Compound; Symmetry; Case; Method; Calculated electronic band gap [eV]; lab value
cubic BaO3Zr; Pm-3m; -; WC; 3.11; band gap 5.3 eV (cubic perovskite)
Pt; Fm-3m; -; r²SCAN+rVV10; 0.00; band gap 0 eV (a metal, no gap)
Cu2Ga2S3Se; C2; ordering with C2 symmetry, 42% of pairs unlike; HSEsol; 1.86; CuGaS1.5Se0.5 (alloy, I-42d): band gap 2.29 eV (experimental value quoted from Samanta)
InGaSe2; P-6m2; -; HSE06@PBE; 1.06; -
AlGaPSb; P2221; -; PBEsol; 0.35; -
CaF2-type CoSi2; -; +1.6% equibiaxial strain in (001), other strain components zero; PBEsol; 0.00; -
Ge2SSe3Sn2; Pm; +5.4% shear, axes [010] and [001]; HSE06@PBE; 1.07; -
AgGaSSe; R3m; -; rev-vdW-DF2; 0.00; AgGaSSe (alloy, I-42d): band gap 2.33 eV (nanostructure, UV-vis absorption edge extrapolation)
BN; -; sheet, -2.4% uniaxial strain along a shortest lattice vector; r2SCAN; 5.19; -
AlLa2O6Sc; I4/m; (001) plane strained biaxially by -0.8%; PBE; 3.45; -
BiNa2O6Sb; R3; -; PBEsol; 0.79; -
MnNiO6Y2; P-6m2; -; PBEsol; 0.00; MnNiO6Y2 (P21/c): optical gap 1.68 eV (assuming direct allowed transitions, at an unstated temperature, from a Tauc plot of absorption, on a polycrystal with some impurity phases)
BaCs2I6Sn; P4/m; keeping the Cs2PbSnI6 lattice; HSE06@PBE; 2.00; -
BiLa2; I4/mmm; (001) plane strained biaxially by +1.5%; PBEsol; 0.00; -
TlI; P63/mmc; -; rev-vdW-DF2; 2.71; TlI (Cmcm): band gap 2.87 eV (single crystal, 2 K, polarised reflectance)
CGeSiSn; Cm; +3% equibiaxial strain in (001), other strain components zero; PBE; 0.00; -